Calculated properties

Q: What does DD-RSH-CAM with spin-orbit coupling give for monoclinic calcium tin oxide (Ca2Sn3O8) in C2/m, #12?
A: The calculated band gap is 6.03 eV.

Q: What does r2SCAN meta-GGA give for Nb4SnC2 in Cmcm?
A: The calculated band gap is 0.00 eV.

Q: What does HSE06 hybrid DFT give for monoclinic gallium aluminum telluride (GaAl2Te3) in C2/m, #12?
A: The calculated band gap is 1.99 eV.

Task: estimate the r2SCAN meta-GGA result for Nb4Fe4Si7 in I4/mmm.
Answer: calculated band gap 0.00 eV

Q: What does HSE06 hybrid DFT give for orthorhombic hafnium titanium oxide (Hf2TiO6) in Pbcn, #60?
A: The calculated band gap is 5.14 eV.

Task: estimate the r2SCAN+U result for Ba2CuUO6 in I4/m.
Answer: calculated band gap 1.64 eV

Q: What does r2SCANh give for monoclinic NaCaSiO4H in P21, #4?
A: The calculated band gap is 6.12 eV.

Task: estimate the DD-r2SCANH with spin-orbit coupling result for tetragonal copper indium chloride (CuInCl4) in P-42c, #112.
Answer: calculated band gap 4.10 eV

Task: estimate the r2SCAN+rVV10 result for Cu3GaTe4 in I-42m.
Answer: calculated band gap 0.00 eV

Task: estimate the r2SCAN meta-GGA result for cubic V-Fe compound V3Fe in Pm-3n, #223.
Answer: calculated band gap 0.00 eV

Q: What does HSE06 hybrid DFT give for trigonal WTeS in P-3m1, #164?
A: The calculated band gap is 0.80 eV.

Task: estimate the HSE06 hybrid DFT result for monoclinic strontium tungsten oxide (Sr3WO6) in P21/c, #14.
Answer: calculated band gap 4.60 eV

Q: What does HSE06 hybrid DFT give for rhombohedral In6TeO12 in R-3, #148?
A: The calculated band gap is 2.89 eV.

Task: estimate the G0W0 with spin-orbit coupling result for rhombohedral Ga3O3N in R-3m, #166.
Answer: calculated band gap 3.93 eV

Q: What does r2SCAN meta-GGA give for orthorhombic magnesium vanadium oxide (MgVO3) in Cmcm, #63?
A: The calculated band gap is 1.83 eV.

Q: What does HSE06 hybrid DFT give for Cu2Ga2Se3S in C2?
A: The calculated band gap is 1.54 eV.
In experiments on CuGaS0.5Se1.5 (alloy, I-42d), the band gap is 1.87 eV (experimental value quoted from Samanta).

Task: estimate the HSE06 hybrid DFT result for SrP2 in P21/c.
Answer: calculated band gap 1.39 eV
As measured, SrP2 (P21/c) has a band gap of 1.3 eV (UV-vis spectroscopy).

Q: What does DD-r2SCANH with spin-orbit coupling give for tetragonal Al2MgGeN4 in I-42m, #121?
A: The calculated band gap is 5.59 eV.

Q: What does HSE06 hybrid DFT give for orthorhombic MgSiN2 in Pna21, #33?
A: The calculated band gap is 5.60 eV.
In the lab, it shows a band gap of 5.6 eV (wurtzite-type superstructure, orthorhombic, powder, X-ray absorption and emission spectroscopy).

Q: What does HSE06 hybrid DFT give for orthorhombic Zn4Ge2O10 in Imm2, #44?
A: The calculated band gap is 3.62 eV.

Task: estimate the HSE06 hybrid DFT result for tetragonal Ga2Pb2Ca3SiO12 in I41/acd, #142.
Answer: calculated band gap 3.34 eV

Task: estimate the r2SCAN meta-GGA result for antifluorite Be2C.
Answer: calculated band gap 1.52 eV

Q: What does r2SCAN meta-GGA give for Zr4TlC3 in P63/mmc?
A: The calculated band gap is 0.00 eV.

Q: What does HSE06 hybrid DFT give for rhombohedral InSbTe2 in R3m, #160?
A: The calculated band gap is 0.00 eV.